First-principles data

With DFT (PBEsol), we obtain for FePtNi2 in Pmm2, No. 25 (-0.75% uniaxial strain along [100]) a mean density of states in a window of roughly ±0.4 eV centred on E_F of 0.942 states/eV per atom, an electron spin polarization in an energy window around E_F of -52.89 %, a maximum site-projected spin moment of 3.024 μB, an energy relative to the unstrained structure of 0.416 meV per atom and a uniaxial normal stress (compression negative) of -1.451 GPa.
With RPBE, we obtain for ordered HfGe0.5Si0.5O4 in I-4m2, No. 119 a calculated band-gap energy of 5.12 eV.
Calculations on CoAl3 in Pm-3m (-1.5% uniaxial strain along [111]) with DFT (PBE) yield a lowest zone-centre optic mode frequency (negative when imaginary) of 142.7 cm-1.
With EAM (force field), we obtain for Ni2CuAl2 in P3m1 a volume of 15.0 Å³/atom.
Calculations on Ni with WC yield a compression modulus of 228 GPa. As measured, Ni (Fm-3m) has a bulk modulus of 186 GPa.
With HSEsol, we obtain for Sc2InN3 in P-3m1, No. 164 (+2% biaxial strain in the (0001) plane) a calculated band-gap energy of 2.17 eV.
Calculations on AuIn2Sn2Sb in R3m, No. 160 (+2.4% biaxial strain in the (0001) plane, other dimensions held) with DFT (PBEsol) yield a mean density of states in a window of roughly ±0.2 eV centred on E_F of 0.453 states/eV per atom and a mean in-plane normal stress in the tension-positive convention of 2.211 GPa.
Calculations on Rb5Cd2As3 in I4/mmm, No. 139 with PET-OMat-S (machine-learned potential) yield a lowest zone-centre optic mode frequency (negative when imaginary) of 32.44 cm-1.
With PBE+D3(BJ), we obtain for ordered Mo0.75W0.25S2 in Imm2, No. 44 (+1% biaxial strain in the (010) plane) a cell parameter a of 3.181 Å, a b of 24.09 Å, a unit cell dimension c of 5.510 Å, a density of 5.727 g/cm³, an average nearest-neighbor distance ⟨d_NN⟩ of 2.407 Å and a minimum first-shell coordination distance d_min of Mo of 2.406 Å.
Calculations on LiAg2Al in Fm-3m, No. 225 with DFT (PBEsol) yield an E_f of -0.26 eV per atom.
With DFT (PBE), we obtain for GaP in F-43m (on the lattice of GaAs) an average nearest-neighbor distance ⟨d_NN⟩ of 2.486 Å and a mean bond length between the P site and its 4 nearest neighbours of 2.486 Å.
Calculations on a free-standing 2D crystal of Bi2Te3 with DFT (r2SCAN) yield an electron affinity of 4.40 eV.